Simulation summary

We ran HSE06 on tetragonal digallium pentatelluride in I4/m, No. 87 and found that its computed lowest direct bandgap is 1.704 eV. Experiment gives Ga2Te5 (I4/m) a smallest direct gap of 1.36 eV (film, optical absorption corrected for scattering).

When tetragonal BeMgP4SiSn in I-4, No. 82 is calculated with PBEsol, the mean atomic volume is 20.3 Å³ per atom.